Computed values

## Pt5Zn in P4/mmm
HSEsol results
density of states within about 0.2 eV of the Fermi energy: 0.820 states/eV per atom
elastic modulus C11: 400.9 GPa
elastic modulus C12: 150.1 GPa
elastic modulus C13: 249.2 GPa
elastic modulus C33: 299.7 GPa
elastic modulus C44: 82.84 GPa

## Mg4PbP2As2 in P4/mmm, #123
DFT-r2SCAN results
V/N: 24.6 Å^3/atom

## Zr4C2PSe in P-6m2, #187
MACE-MPA-0 (machine-learned potential) results
bulk modulus B: 159 GPa

## Rb2LiCrI6 in P-3m1, #164
DFT-PBEsol results
V/N: 37.0 Å^3/atom

## Ga3Al2P4As in R3m, #160
AM05 results
effective mass of electrons: 0.36 m_0

## L11 PtCo in R-3m
LDA+SOC results
density of states within about 0.2 eV of the Fermi energy: 1.151 states/eV per atom
largest on-site spin moment: 1.772 μ_B
maximum absolute local orbital moment: 0.094 μ_B
lab value: PtCo (CuAuI type, P4/mmm): ordered moment 1.6 μB (for Co, atomically ordered)

## AuCuS in Cmcm, #63
r2SCAN+D4 results
remark: doubtful: the gap is so narrow that the bands may be crossed or inverted
calculated minimum direct band gap: 0.488 eV

## Ca2NiN2 in C2/m, #12
DFT (LDA) results
remark: doubtful: it includes the strain energy of another functional's geometry
ΔEf: -0.92 eV/atom

## C10H6F6N2O2 in P-1, #2
rVV10 results
a-axis lattice constant: 5.092 Å
lattice constant b: 5.219 Å
unit-cell edge length c: 9.696 Å
crystallographic density Dx: 1.941 g cm⁻³
mean nearest-neighbour distance: 1.209 Å
lab value: a = 5.09, b = 5.416, c = 10.141 Å (single crystal, 294 K, single-crystal diffraction, on the paper's own axes)

## Ba3Sc2Cr2As2O5 in I4/mmm, #139, under biaxial strain of -3% in the (100) plane, other dimensions fixed
PBEsol+DMFT results
largest paramagnetic-state d-shell local moment at long times: 3.651 μ_B
maximum equal-time d-shell moment: 3.887 μ_B

## Sr3Zn2Sn2 in Immm, #71
DFT-PBEsol results
V/N: 30.0 Å^3/atom

## Ca3CdO in Pm-3m
PET-OMat-S (machine-learned potential) results
speed of sound (longitudinal, polycrystalline): 4.667 km/s
aggregate shear-wave velocity VS: 2.594 km/s
Debye temperature from elastic constants: 299.5 K